Simulation summary

Compound & Symmetry & Case & Theory & Remark & Result & experiment \\
\hline
BeRh2O4 & Fd-3m, No. 227 & - & r2SCAN meta-GGA & - & ρ 6.90 g/cc; atomization energy per atom 5.06 eV atom⁻¹ & - \\
ScZr3O4 & Pm-3m, No. 221 & - & r2SCAN meta-GGA & - & E_f -2.61 eV atom⁻¹ & - \\
Li2Pd2Be & Pm, No. 6 & - & r2SCAN meta-GGA & - & cell volume per atom 12.7 A^3/atom & - \\
Ir2OsAs2S4 & P2_1/c, No. 14 & no spin & r2SCAN meta-GGA & - & ρ 9.80 g/cc; atomization energy per atom 5.03 eV atom⁻¹ & - \\
NH4AgMg2F6 & I-42m, No. 121 & - & HSE06 hybrid DFT & - & calculated VBM–CBM gap 5.18 eV & - \\
ordered GaAs0.25P0.75 & P-43m, No. 215 & - & HSE06 with spin-orbit coupling & - & calculated VBM–CBM gap 1.88 eV & GaAs0.25P0.75 (alloy, F-43m): band gap = 2.12 eV (300 K, indirect, single-crystal epitaxial film, optical measurement) \\
CaThN2 & I4_1/amd, No. 141 & neutral vacancy on the N sublattice (VN), N-rich & r2SCAN meta-GGA & - & formation energy E_f 3.59 eV & - \\
Co3Ga2Sb (001) & P4/nmm, No. 129 & - & r2SCAN meta-GGA & - & surface energy 0.16 J/m^2 & - \\
X2-Lu2SiO5 & C2/c & - & r²SCAN+rVV10 & - & cell volume per atom 12.6 A^3/atom & volume = 12.86 Å³/atom (293 K, diffraction) \\
half-Heusler ScNiSb & - & elements: metals & r2SCAN meta-GGA & - & energy cost of the most favourable interchange of two atoms of different species 6.48 eV & - \\
HgCd7Te8 & F-43m & - & HSE06 hybrid DFT & - & calculated VBM–CBM gap 1.28 eV & - \\
Rb2HfO2F2 & I4/mmm, No. 139 & - & r2SCAN meta-GGA & - & calculated VBM–CBM gap 3.79 eV & - \\
CdTe3 & P-3m1, No. 164 & - & r²SCAN+D4 & the magnetic order is undecided & net magnetic moment μ 0.00 μB per atom & - \\
BiPd2Te2 & P63/mmc & - & r2SCAN meta-GGA & - & net magnetic moment μ 0.00 μB per atom & - \\
CaNi4Sn & F-43m & (100) surface & r2SCAN meta-GGA & on (100), N next to Ca and Ni, H to Ni & DFT-r2SCAN reaction barrier for NH3 dissociation from the adsorbed molecular precursor 0.73 eV; transition-state (TS) energy for NH3 splitting at the r2SCAN level -0.14 eV; E_ads(dissociated NH3, adjacent fragments, r2SCAN) -1.05 eV & - \\
PdTe5 & P2/m, No. 10 & - & r²SCAN+rVV10 & - & cell volume per atom 28.6 A^3/atom & - \\
CaAl2C2 & P-3m1, No. 164 & - & HSE06 hybrid DFT & - & calculated VBM–CBM gap 1.59 eV & - \\
KTaTe2 & P63/mmc & - & r²SCAN+rVV10 & - & E_f -0.66 eV atom⁻¹ & - \\
Ti2Pd10AgAu5In2 & C2/m, No. 12 & - & r2SCAN meta-GGA & - & cell volume per atom 16.1 A^3/atom & - \\
B5C2N5 & Cc, No. 9 & - & r²SCAN+rVV10 & - & E_f -1.14 eV atom⁻¹ & - \\
copper(II) telluride (CuTe) & P6_3mc, No. 186 & - & r²SCAN+rVV10 & with most of the surface rearranged & average surface energy of the equilibrium crystal shape 0.37 J/m^2; proportion of the equilibrium particle surface occupied by the dominant facet type 55 %; flatness of the equilibrium crystal shape 1.12; crystal elongation from the Wulff construction 1; sphericity Ψ of the equilibrium particle shape 0.95; formation energy at a particle size of 5 nm 0.053 eV atom⁻¹ & - \\
Nb3Pt3Au2 (101) & P4_2/n, No. 86 & - & r2SCAN meta-GGA & - & surface energy 1.87 J/m^2 & - \\
Ba3Ni2C6 & R-3m, No. 166 & - & r²SCAN+rVV10 & - & ρ 4.52 g/cc; atomization energy per atom 5.68 eV atom⁻¹; DOS at the Fermi level 0.474 per eV per atom & - \\
ordered K0.25Na0.75BeSb & P-3m1, No. 164 & - & r2SCAN meta-GGA & - & E_f -0.32 eV atom⁻¹ & - \\